We ran GAM on NiAgAl<sub>2</sub> (Fm-3m) and found that its volume is 14 Å³/atom.
When K<sub>2</sub>VBr<sub>6</sub> (C2/m) is calculated with r2SCAN, the volume is 31 Å³/atom.
We ran PET-MAD-S 1.6 (machine-learned potential) on InAl<sub>5</sub>Sb<sub>2</sub>As<sub>4</sub> (Pm) and found that its volume is 26 Å³/atom.
We ran PBEsol on ordered Cs<sub>0.2</sub>Rb<sub>0.8</sub>I (R-3m) and found that its volume is 50 Å³/atom.
We ran r2SCAN+rVV10 on GeSi<sub>2</sub> (P2<sub>1</sub>/m) and found that its volume is 21 Å³/atom.
We ran r2SCAN on orthorhombic CsPbCl<sub>3</sub> (Pnma) and found that its volume is 34 Å³/atom. Experiment gives CsPbCl3 (Pm-3m) a volume of 35.22 Å³/atom (diffraction).
When Bi<sub>5</sub>Sb<sub>7</sub> (Cm) is calculated with MACE-MPA-0 (machine-learned potential), the volume is 34 Å³/atom.
We ran r2SCAN+rVV10 on HfCoSi (Pnma) and found that its volume is 14 Å³/atom.